At the PET-OMat-S (machine-learned potential) level, CoPdNi2 (R3m) shows a lowest zone-centre optic mode frequency (negative when imaginary) of 77.56 cm⁻¹.

At the r2SCAN meta-GGA level, the (0 0 1) surface of BaRhIn<sub>2</sub> (Cmcm) (12.0 Å thick film) shows a surface energy of 0.8 J/m2.

At the DFT (PBEsol) level, CuGaSi<sub>2</sub>O<sub>6</sub> (R3) shows a calculated energy gap of 0.3 eV.

At the HSE06 hybrid DFT level, the (1 1 0) surface of NbVMo<sub>2</sub> (Fm-3m) (8.8 Å thick film) (remark: doubtful: it includes the strain energy of another functional's geometry) shows a surface energy of 2.9 J/m2.

According to DFT-LDA, the (1 0 0) surface of CaIrSn (P4/nmm) (11.0 Å thick film) (remark: doubtful: it includes the strain energy of another functional's geometry) has a surface energy of 1.2 J/m2.

At the r2SCAN meta-GGA level, a thin (100)-oriented layer of YHfSb (roughly 8 angstroms thick, using the ordered phase's crystallographic axes, outermost yttrium atoms replaced by scandium) shows a near-Fermi-level density of states (DOS, window half-width ≈ 0.2 eV) of 1.174 states/eV per atom.

At the DFT-LDA level, ZrAu<sub>2</sub>Al (Fm-3m) shows a near-Fermi-level density of states (DOS, window half-width ≈ 0.4 eV) of 0.369 states/eV per atom.

At the HSEsol level, the (0 1 0) surface of SrCF (C2/m) (10.2 Å thick film) shows a calculated smallest direct gap of 4.576 eV.

At the r2SCAN meta-GGA level, the Ta<sub>W</sub> defect in WTi<sub>2</sub>SiC<sub>4</sub> (P3m1) (1 out of 4) shows a near-Fermi-level density of states (DOS, window half-width ≈ 0.4 eV) of 0.249 states/eV per atom.

According to PET-OMat-S (machine-learned potential), Y<sub>2</sub>SnC (P6<sub>3</sub>/mmc) has a bulk elastic modulus of 73 GPa.

At the r2SCAN+D3(BJ) level, a two-dimensional crystal of BiSb<sub>3</sub>Se<sub>4</sub>Te<sub>2</sub> (Cm) (thickness 1 layer) shows an ionization potential of 5.8 eV.

At the HSEsol level, the (11-20) surface of NaAcPo2 (R-3m) (12.0 Å film) shows an ionization potential of 4.5 eV.

At the PET-OMat-S (machine-learned potential) level, Cs<sub>2</sub>NbBr<sub>2</sub>I<sub>4</sub> (C2/m) shows a cell volume per atom of 45 A^3/atom.

According to DFT (PBEsol), O substituting for Al in RuAl2 (Fddd) (1 in 16) has a calculated energy separation between the highest filled and lowest empty states of 0.000 eV.

At the DFT (PBEsol) level, BaCuGa<sub>2</sub> (Cmcm) shows a lattice constant a of 4.105 Å, a cell parameter along the b axis of 12.10 Å, a c lattice constant of 7.094 Å, a mass per unit volume of 6.412 g/cm³, an average nearest-neighbour interatomic distance of 2.683 Å and a minimum nearest-neighbour distance of 2.472 Å.

According to PET-MAD-S 1.6 (machine-learned potential), Sn<sub>2</sub>Ge<sub>6</sub>Se<sub>3</sub>Te<sub>5</sub> (Pm) has a G<sub>Hill</sub> of 16.72 GPa, an E<sub>VRH</sub> of 41.62 GPa and a polycrystalline Poisson's ratio ν (Hill average) of 0.245.

At the DFT (PBEsol) level, Ca<sub>2</sub>Zn<sub>2</sub>In (P4/mbm) shows a near-Fermi-level density of states (DOS, window half-width ≈ 0.4 eV) of 0.579 states/eV per atom.

At the r2SCAN meta-GGA level, Ir<sub>5</sub>RhAl<sub>6</sub> (Cmmm) shows a near-Fermi-level density of states (DOS, window half-width ≈ 0.4 eV) of 0.287 states/eV per atom.

At the BEEF-vdW level, the (0 0 1) surface of Co<sub>2</sub>Ni (I4<sub>1</sub>/amd) (15.5 Å thick film) (remark: doubtful) shows a near-E<sub>F</sub> spin polarization of -79.66 %.

According to r2SCAN+rVV10, Lu<sub>6</sub>AsS<sub>4</sub> (Cmcm) has an E<sub>form</sub> of -1.9 eV/atom.

At the MACE-MPA-0 (machine-learned potential) level, the As<sub>Se</sub> defect in Hg<sub>3</sub>ZnS<sub>2</sub>Se<sub>2</sub> (Pmm2) (1 out of 8) shows a ΔE<sub>sub</sub> of 1.0 eV.

At the HISS level, the neutral V<sub>Hf</sub> defect (site 1 of 2) in Hf<sub>3</sub>ZrNb<sub>2</sub>N<sub>6</sub> (P-6m2) (48-site supercell) shows a near-Fermi-level density of states (DOS, window half-width ≈ 0.4 eV) of 0.213 states/eV per atom.

At the DFT (PBEsol) level, a neutral Mg vacancy (next to 2 Ag, 9 Mg and 3 Rh) in Mg3RhAg (Cmcm) (30-atom cell) shows a near-Fermi-level density of states (DOS, window half-width ≈ 0.4 eV) of 0.413 states/eV per atom.

At the MS2 level, a two-dimensional crystal of ilmenite-type SnTiO<sub>3</sub> (thickness 1 layer) shows a calculated energy gap of 2.4 eV. In experiments on bulk SnTiO3 (R-3), the band gap is 1.82 eV (powder, diffuse reflectance).